First-principles data

## LaZnGa2Ge [I4mm]
MS1 results
density of states within about 0.4 eV of the Fermi level: 0.364 states/eV per atom

## Fe6AlCd [Pm-3], (1,1) superlattice
optPBE-vdW results
volume: 13.0 Å³/atom

## WNbSe2S2 [P-6m2], (2,2) superlattice
DFT (LDA) results
remark: doubtful: it includes the strain energy of another functional's geometry
formation energy: -0.92 eV/atom

## Li2TiCrSe4 [P2/m]
MACE-MPA-0 (machine-learned potential) results
bulk modulus: 48 GPa

## MgGeSbAs [P-4], (2,2) superlattice
DFT-HSE06 results
calculated band gap: 1.16 eV

## Sr3CaAg2Sb2 [P-4m2]
DFT-HSE06 results
calculated band gap: 0.19 eV

## Ag3Al [Pmmn]
r2SCAN+rVV10 results
volume: 16.4 Å³/atom

## FeCo2Ir2ZnGa2 [P4mm], 1 + 1 superlattice
DFT-r2SCAN results
formation energy: -0.29 eV/atom

## YGaGe2 [P4/mmm]
DFT (LDA) results
density of states within about 0.4 eV of the Fermi level: 0.386 states/eV per atom

## SnAt2, sheet, two layers, parallel, At over Sn
DFT-HSE06 results
electron affinity: 3.77 eV

## MoPt2-type VPt2 [Immm]
DFT-HSE06 results
volume: 14.2 Å³/atom
lab value: volume 14.39 Å³/atom (diffraction)

## Mo2IrCo [I4/mmm]
r2SCAN+rVV10 results
density of states within about 0.4 eV of the Fermi level: 0.593 states/eV per atom

## Al2SeSBrCl [Pm], (2,2) superlattice
TPSS results
hole mass (harmonic mean over directions): 1.147 m_e
median energy of the optical transitions: 7.497 eV

## Rb2InCuCl6 [Fm-3m]
MACE-MPA-0 (machine-learned potential) results
volume: 27.0 Å³/atom

## NbRu2Ti [P4/mmm]
DFT-PBEsol results
volume: 14.8 Å³/atom

## Re2S2SeTe [P3m1]
r2SCAN+D3(BJ) results
density of states within about 0.4 eV of the Fermi level: 0.781 states/eV per atom

## zircon LuVO4
LAK results
calculated band gap: 3.40 eV
lab value: band gap 3.8 eV (single crystal)

## Ba2Au2GaSn [Pmc2_1], (1,1) superlattice
DFT-r2SCAN results
density: 8.385 g/cm³
mean distance to the nearest neighbour: 2.966 Å
lattice constant a: 4.800 Å
lattice constant b: 8.377 Å
lattice constant c: 8.442 Å
mean distance from Sn to its 4 nearest neighbours: 3.018 Å

## Co2Cu2NiAg [Amm2], 1 + 1 superlattice
PET-OMat-S (machine-learned potential) results
formation energy: 0.26 eV/atom

## MgZnSe2 [Cmmm], 1 + 1 superlattice
GLLB-SC results
electron effective mass: 0.19 m_e

## WNbSe4 [P-6m2]
r2SCAN+D3(BJ) results
density: 7.717 g/cm³
mean distance to the nearest neighbour: 2.562 Å
lattice constant a: 3.376 Å
lattice constant c: 12.92 Å
mean distance from Se to its 3 nearest neighbours: 2.562 Å

## YGa2Sb [P4/mmm]
DFT-r2SCAN results
formation energy: -0.52 eV/atom

## YLuH2ClI3 [P3m1], 2 + 2 superlattice
HSE06+D3 results
calculated band gap: 3.88 eV

## YZnAsO [P4/nmm]
DFT-HSE06 results
calculated band gap: 1.84 eV
lab value: band gap 1.9 eV (optical)